Computed values

LDA predicts that Cs2TaBr4I2 (I4/mmm) has a volume of 33.5 Å³ per atom.

PBEsol gives LiCaInF6 (P3) a volume of 10.9 Å³ per atom.

r²SCAN gives Hf3Ir2RhAl3 (P-62m) a volume of 16.9 Å³ per atom.

PBEsol gives Zn4SnPbGe2As8 (C2) a volume of 24.0 Å³ per atom.

When NiSi2 (Fm-3m) is measured, the volume is 13.17 Å³/atom (diffraction). PBEsol gives NiSi2 (Fm-3m) a volume of 13.0 Å³ per atom.

PBEsol predicts that CsCl-type NpTe has a volume of 25.2 Å³ per atom.

r²SCAN gives Sc3Zn2Ga (P4/mmm) a volume of 18.5 Å³ per atom.

r²SCAN predicts that Ba3Cu4Sb4 (C2/m) has a volume of 26.8 Å³ per atom.

In the lab, NaAlH4 (I41/a) shows a volume of 11.92 Å³/atom (diffraction). PBEsol predicts that alpha-NaAlH4 has a volume of 10.9 Å³ per atom.

PBEsol predicts that CrFeCoGa (F-43m) has a volume of 11.2 Å³ per atom.

HSE06 predicts that SrAl2Po4 (I422) has a volume of 36.0 Å³ per atom.

r²SCAN gives Ti2TaGe6 (C222) a volume of 15.8 Å³ per atom.

optB88-vdW predicts that PdPtCuAl (Fmmm) has a volume of 14.0 Å³ per atom.

MACE-MPA-0 (machine-learned potential) gives CdHg2ZnS4 (P3m1) a volume of 25.1 Å³ per atom.

Experimentally, Cu2FeSnS4 (P-42m) has a volume of 19.84 Å³/atom (diffraction). PBEsol gives Cu2FeSnS4 (P-42m) a volume of 19.2 Å³ per atom.

HSE06 predicts that Ir4Cd3Si (Fmmm) has a volume of 15.5 Å³ per atom.